DFT results

K2MnH6 [Fm-3m] / DFT (LDA) / bulk modulus: 20 GPa
HfSeTe [No. 12], freestanding sheet, 3 ML / rVV10 / work function: 5.0 eV
Pt5Cu [No. 12], (100) slab, 5.8 Å thick film / DFT-r2SCAN (remark: doubtful) / density of states within about 0.2 eV of the Fermi level: 1.343 states/eV per atom
CoNiCu [No. 129] / DFT (LDA) / net magnetic moment: 0.7 μB per atom
Mg2PN3 [Cmc21], Pd substituting for Mg, 1 in 12 / DFT-r2SCAN / substitution energy: 4.5 eV
NbV5 [P-3m1], (10-10) surface, 14.8 Å film / PET-OMat-S (machine-learned potential) / surface energy: 2.4 J/m²
Rh3In [No. 139], (100) slab, 5.9 Å thick film / HISS / work function: 4.9 eV
orthorhombic BeSiN2 [No. 33], (010) slab, 5.7 Å thick film / DFT-HSE06 / ionization potential: 7.4 eV
AgCuF3 [No. 62] / HISS / largest spin moment on one atom: 0.892 μB
Mg3PtGa3Ge2 [No. 189] / BEEF-vdW (remark: doubtful: it includes the strain energy of another functional's geometry) / formation energy: -0.3 eV per atom
Cs3RhF6 [No. 148], Ba_Cs (site 1 of 2), substitution level 1/9 / DFT-PBEsol / net spin moment of the cell: 1 μB / largest spin moment on one atom: 0.380 μB
TiPd2Sn [I4/mmm] / PET-OMat-S (machine-learned potential) / elastic constant C44: 62.06 GPa / Poisson's ratio (Hill average): 0.414 / longitudinal speed of sound in a polycrystal: 4.335 km/s / transverse speed of sound in a polycrystal: 1.662 km/s / elastic Debye temperature: 218.7 K [measured: Debye temperature = 237 K (polycrystal, calorimetric, low-temperature specific heat)]
CsS3 [No. 2], (010) slab, 9.1 Å thick film / DFT-PBEsol / ionization potential: 4.2 eV
Ti6NbBi [No. 38], neutral He_i, periodic cell with 32 atoms / DFT-PBEsol / density of states within about 0.4 eV of the Fermi level: 1.179 states/eV per atom
Hf8FeCoZn2 [I4/mmm] / DFT (LDA) / density of states within about 0.4 eV of the Fermi level: 0.827 states/eV per atom / spin polarisation near the Fermi level: -4.27 % / largest spin moment on one atom: 0.573 μB
Ba2Au3 [R-3m] / DFT-PBEsol / lowest optical phonon at the zone centre (negative if imaginary): 39.86 cm⁻¹
fcc Co, Be_Co, substitution level 1/27 / DFT-r2SCAN / substitution energy: 0.0 eV
VCdI4, neutral Va_V in a sheet, periodic cell with 36 atoms / DFT-r2SCAN / ionization potential: 5.7 eV
Hf2TaSnS8 [No. 156] / r2SCAN+D3(BJ) / density of states within about 0.4 eV of the Fermi level: 0.194 states/eV per atom
WMoSSe3 [No. 6], freestanding sheet, 2 ML / r2SCAN+D3(BJ) (remark: doubtful) / ionization potential: 5.6 eV
SnSi3C [No. 160], neutral Vac_Si (site 6 of 6), periodic cell with 40 atoms / DFT (LDA) / density of states within about 0.4 eV of the Fermi level: 0.155 states/eV per atom
CrPd6Zn [No. 47], Au_Pd (next to 2 Cr, 8 Pd and 2 Zn), substitution level 1/24 / DFT-PBEsol / substitution energy: 0.0 eV
Nb3WMo2 [No. 65], (100) slab, 9.0 Å thick film / HSEsol / calculated band gap: 0.0 eV
MgHf2S4 [No. 12], (001) slab, 5.5 Å thick film / DFT-HSE06 (remark: doubtful: it includes the strain energy of another functional's geometry) / surface energy: 1.7 J/m²